First-principles data

With r²SCAN+D3(BJ), we obtain for Rb2Cu2SSe (Amm2) an average volume per atom of 30.4 Å^3/atom. With HISS+SOC, we obtain for Hf$_2$ZrGa$_3$Al$_6$ (Fmmm) (pressure: 2 GPa) an average volume per atom of 16.8 Å^3/atom. With r²SCAN, we obtain for Rb$_2$PbCd$_2$Se$_4$ (C2/m) an average volume per atom of 31.6 Å^3/atom. With SevenNet-l3i5 (machine-learned potential), we obtain for GaAlB$_3$N$_5$ (R3m) (+1.5% (0001) biaxial strain) an average volume per atom of 8.1 Å^3/atom. With r²SCAN+D3(BJ), we obtain for Ti$_3$Sb (Pm$\bar{3}$n) an average volume per atom of 17.2 Å^3/atom. Measurements on it find a volume of 17.76 Å³/atom (diffraction). Calculations on bismuth(III) telluride (Bi$_2$Te$_3$) (I4$_1$md) with r²SCAN (remark: doubtful: it relaxed to a cell whose proportions differ from the given one's by over 8%) yield an average volume per atom of 42.1 Å^3/atom. When Bi2Te3 (R-3m) is measured, the volume is 33.87 Å³/atom (diffraction). With mBEEF, we obtain for ScHfZr$_2$ (P4/mmm) an average volume per atom of 22.7 Å^3/atom. With PBEsol, we obtain for Ba4PN (P2/m) an average volume per atom of 40.2 Å^3/atom.